Simulation summary

Task: estimate the revPBE result for nitratine (NaNO3) (R-3c).
Answer: mean atomic volume 14.0 Å³/atom
In experiments on NaNO3 (R-3c), the volume is 12.50 Å³/atom (diffraction).

Q: What does GFN1-xTB (tight binding) give for copper (at 1.5 GPa)?
A: The mean atomic volume is 13.7 Å³/atom.
Experiment gives Cu (Fm-3m) at ambient pressure a volume of 11.58 Å³/atom (diffraction).

Task: estimate the r²SCAN result for cubic Laves phase Zn2Zr (-1% uniaxial strain along [001]).
Answer: mean atomic volume 16.4 Å³/atom
When unstrained Zn2Zr (Fd-3m) is measured, the volume is 16.86 Å³/atom (diffraction).

Q: What does AM05 give for ScTlSe2 (R-3m)?
A: The mean atomic volume is 25.7 Å³/atom.

Q: What does optB86b-vdW give for B2 CuPd (Pm-3m)?
A: The mean atomic volume is 13.3 Å³/atom.
In the lab, CuPd (Pm-3m) shows a volume of 13.34 Å³/atom (diffraction).

Q: What does r²SCAN give for Ge3Si (P3m1) (-1.5% biaxial strain in the (0001) plane)?
A: The mean atomic volume is 21.4 Å³/atom.

Task: estimate the PET-OMat-S (machine-learned potential) result for O3-NaRhO2 (R-3m).
Answer: mean atomic volume 11.1 Å³/atom
Measurements on it find a volume of 10.75 Å³/atom (diffraction).

Task: estimate the r²SCAN result for aluminium arsenide (-2.4% uniaxial strain along [110]).
Answer: mean atomic volume 22.6 Å³/atom
In the lab, unstrained AlAs (F-43m) shows a volume of 22.67 Å³/atom (diffraction).

Task: estimate the r²SCAN result for InMg3C (Pm-3m).
Answer: mean atomic volume 17.8 Å³/atom

Task: estimate the PBEsol result for rock-salt lithium iodide.
Answer: mean atomic volume 25.7 Å³/atom
Experiment gives LiI (Fm-3m) a volume of 27.00 Å³/atom (diffraction).

Q: What does PBEsol give for WHfCN (P3m1)?
A: The mean atomic volume is 11.0 Å³/atom.

Task: estimate the PBEsol result for chalcopyrite copper indium selenide.
Answer: mean atomic volume 24.1 Å³/atom
Experimentally, it has a volume of 24.26 Å³/atom (diffraction).

Q: What does vdW-DF-cx give for antifluorite dilithium selenide (at 8 GPa)?
A: The mean atomic volume is 15.4 Å³/atom.
Experiment gives Li2Se (Fm-3m) at ambient pressure a volume of 18.05 Å³/atom (diffraction).

Q: What does PBEsol give for strontium boride (Pm-3m)?
A: The mean atomic volume is 10.4 Å³/atom.

Q: What does PBE give for 1T-palladium ditelluride?
A: The mean atomic volume is 25.2 Å³/atom.
As measured, PdTe2 (P-3m1) has a volume of 23.90 Å³/atom (113 K, diffraction).

Q: What does RPBE give for PtCu3 (Pm-3m)?
A: The mean atomic volume is 13.4 Å³/atom.

Task: estimate the r²SCAN result for D022 tantalum trialuminide (I4/mmm) (at 9 GPa).
Answer: mean atomic volume 14.8 Å³/atom
In the lab, TaAl3 (I4/mmm) at ambient pressure shows a volume of 15.75 Å³/atom (293 K, diffraction).

Task: estimate the LDA result for ordered In0.25Al0.75P (I-42m).
Answer: mean atomic volume 21.1 Å³/atom

Task: estimate the PBE result for CdHgTe2 (P3m1).
Answer: mean atomic volume 36.6 Å³/atom

Q: What does PBEsol give for AuYO2 (P6_3/mmc)?
A: The mean atomic volume is 16.2 Å³/atom.

Q: What does EAM (force field) give for Al3NiCu (P3m1)?
A: The mean atomic volume is 15.9 Å³/atom.

Q: What does PBEsol give for cubic cadmium monosulfide (F-43m) (-1.2% biaxial strain in the (001) plane)?
A: The mean atomic volume is 24.6 Å³/atom.
In experiments on unstrained CdS (F-43m), the volume is 24.81 Å³/atom (diffraction).

Q: What does PBE give for dilithium oxide (Fm-3m) (+2% biaxial strain in the (001) plane)?
A: The mean atomic volume is 8.9 Å³/atom.
In the lab, unstrained Li2O (Fm-3m) shows a volume of 8.18 Å³/atom (diffraction).

Task: estimate the PET-OMat-S (machine-learned potential) result for Ga2RuNb (I-4m2).
Answer: mean atomic volume 15.5 Å³/atom

Task: estimate the PBEsol result for ordered CdS0.5Se0.5 (P-4m2).
Answer: mean atomic volume 26.5 Å³/atom

Q: What does PBEsol give for LiRbS (P4/nmm)?
A: The mean atomic volume is 22.9 Å³/atom.
Measurements on it find a volume of 23.67 Å³/atom (diffraction).

Q: What does PBE give for β-trilithium nitride (P6_3/mmc)?
A: The mean atomic volume is 8.7 Å³/atom.
In the lab, Li3N (P6/mmm) shows a volume of 11.36 Å³/atom (diffraction).

Task: estimate the PBE result for cubic boron monoarsenide (at 5 GPa).
Answer: mean atomic volume 13.4 Å³/atom
In experiments on BAs (F-43m) at ambient pressure, the volume is 13.63 Å³/atom (diffraction).

Task: estimate the LAK result for fluorite-type strontium dichloride (Fm-3m) (+3% biaxial strain in the (001) plane).
Answer: mean atomic volume 30.0 Å³/atom
Experimentally, unstrained SrCl2 (Fm-3m) has a volume of 28.23 Å³/atom (diffraction).

Task: estimate the PBEsol result for HgNa2O2 (I4/mmm) (at 2.5 GPa).
Answer: mean atomic volume 14.7 Å³/atom
Experimentally, HgNa2O2 (I4/mmm) at ambient pressure has a volume of 15.49 Å³/atom (diffraction).

Task: estimate the LDA result for CdZn2S3 (P3m1).
Answer: mean atomic volume 20.3 Å³/atom

Task: estimate the PBEsol result for zinc-blende CdTe (F-43m).
Answer: mean atomic volume 34.2 Å³/atom
In the lab, CdTe (F-43m) shows a volume of 34.01 Å³/atom (diffraction).